Computed values

| Compound | Symmetry | Case | Method | Volume per atom [Å^3/atom] | experiment |
|---|---|---|---|---|---|
| Cu2ZnSnS4 | #82 | +3% uniaxial strain along [001] | HSE12s | 20.5 | unstrained Cu2ZnSnS4 (I-4): volume = 20.02 Å³/atom (293 K, diffraction) |